Simulation summary

According to PBEsol, tetragonal TiH2 has a density of electronic states g(E) within roughly 0.2 eV on either side of the Fermi level of 0.381 states/eV per atom, an isotropically averaged Drude plasma energy of 3.180 eV, an ωp (basal plane) of 3.112 eV, a ħω_p,c of 3.313 eV, a direction-averaged resistivity scaling figure of merit (ρ0λ) of 15.03 10⁻¹⁶ Ω m² and a (ρλ)_ab of 15.78 10⁻¹⁶ Ω m².
At the PBEsol level, orthorhombic FeB (space group #62) (+2% isotropic strain within the (010) plane) shows a density of electronic states g(E) within roughly 0.2 eV on either side of the Fermi level of 0.782 states/eV per atom, a spin polarization around the Fermi energy of -72.85 %, a highest spin moment of any atom of 1.220 Bohr magnetons and a half-trace of the in-plane stress tensor (compression negative) of 8.022 GPa. Experiment gives unstrained FeB (Pnma) an ordered moment of 1.1 μB (for Fe, 4 K, magnetisation).
According to PBEsol, hexagonal CoRu2 (space group #189) (in the Ru2Pt lattice) has a density of electronic states g(E) within roughly 0.2 eV on either side of the Fermi level of 1.316 states/eV per atom, a spin polarization around the Fermi energy of -0.60 %, a highest spin moment of any atom of 1.096 Bohr magnetons, an isotropically averaged Drude plasma energy of 5.193 eV, an ωp (basal plane) of 5.014 eV and a ħω_p,c of 5.534 eV.
At the PBEsol+SOC level, SnGe (space group I-4m2) (at 4 GPa) shows a density of electronic states g(E) within roughly 0.2 eV on either side of the Fermi level of 0.401 states/eV per atom and a mean magnitude of the group velocity on the Fermi surface of 13.00 10⁵ m/s.
According to PBE, tetragonal LuS2 (space group #129) has a density of electronic states g(E) within roughly 0.2 eV on either side of the Fermi level of 0.137 states/eV per atom.
According to RPBE, an ultrathin sheet of VSnS4 has a density of electronic states g(E) within roughly 0.2 eV on either side of the Fermi level of 0.472 states/eV per atom, a spin polarization around the Fermi energy of 80.76 % and a highest spin moment of any atom of 1.081 Bohr magnetons.
At the LDA level, trigonal Mo2SnTe6 (space group #164) (remark: doubtful: the average over energy may be far from the value at the Fermi level itself, and can even change the other way) shows a density of electronic states g(E) within roughly 0.2 eV on either side of the Fermi level of 0.615 states/eV per atom.
According to PBE, D022 Al3Ta has a density of electronic states g(E) within roughly 0.2 eV on either side of the Fermi level of 0.165 states/eV per atom and a mean magnitude of the group velocity on the Fermi surface of 3.442 10⁵ m/s.